Simulation summary

- Mg₆Ni₃Cu₂Zn₂ (space group #217): DFT-PBE maximum local spin moment 0.000 μ_B
- Tl₂Fe₂Ge₂O₇ (space group #40): PBE+U maximum local spin moment 3.720 μ_B
- manganese niobate (space group #136), uniaxial [110] strain of +1.6%: LDA+U maximum local spin moment 4.498 μ_B
- Ba3Cr2O8 (space group R-3m): DFT-PBE maximum local spin moment 0.890 μ_B
- AgFeF4 (space group Cmmm), -1.5% uniaxial strain along [100]: PBE+rVV10L+U maximum local spin moment 4.432 μ_B
- BaInCrF₇ (space group #15): PBE+U maximum local spin moment 3.770 μ_B
- Na₂CoGeO₄ (space group #31), FM spin arrangement: mBJ maximum local spin moment 2.773 μ_B; vs observed: Na2CoGeO4 (phase not stated): ordered moment = 3 μB (for Co, 1.2 K)
- SrMnO3 (space group C2221): DFT-r2SCAN (remark: not the ground state) maximum local spin moment 2.775 μ_B; vs observed: ordered moment = 2.27 μB (4-layer polytype, for Mn, neutron powder diffraction)
- LaCo₅ (space group #66), uniaxial [010] strain of -1.2%: DFT (LDA) maximum local spin moment 1.223 μ_B, strain energy per atom 0.554 meV per atom, tension-positive uniaxial stress -1.245 GPa; vs observed: unstrained LaCo5 (P6/mmm): ordered moment = 1.6 μB (for Co, 293 K, time-of-flight neutron powder diffraction)
- Cd₂MnO₄ (space group #69): DFT (LDA) maximum local spin moment 2.599 μ_B
- Cs₄LiFeBr₈ (space group #123), +4.5% (001) biaxial strain, out-of-plane dimension fixed: DFT-PBEsol maximum local spin moment 2.579 μ_B, strain energy per atom 7.761 meV per atom, mean in-plane stress σ∥ (positive = tensile) 0.623 GPa
- RbSrVO3 (space group Cmce): PBE+U maximum local spin moment 1.810 μ_B